How well do first-principles methods describe double perovskite Sr2AlTaO6 (Fm-3m)?

Thermal expansion at 300 K
- calculated, r²SCAN: 7.5 10⁻⁶/K
- lab: 9 10⁻⁶/K
- lab: 9.7 10⁻⁶/K (300 K)

Lattice constant a
- calculated, GGA-PBE: 7.86 Å
- calculated, HSE: 7.784 Å
- calculated, r²SCAN: 7.787 Å
- calculated, GGA-PBEsol: 7.769 Å
- lab: 7.795 Å (polycrystal)
- lab: 7.791 Å (double perovskite)

Static dielectric constant
- calculated, r2SCAN+D3(BJ): 22.3
- calculated, PBE0: 24.3
- calculated, SG4: 24.5
- calculated, GGA-PBE: 26.91
- calculated, GGA-PBEsol: 25.81
- calculated, r²SCAN: 23.3
- calculated, r2SCAN0: 21.8
- calculated, r2SCAN+D3(BJ)-ATM: 22.57
- calculated, r2SCANh: 22.7
- lab: 12
- lab: 11.78 (cubic, ordered)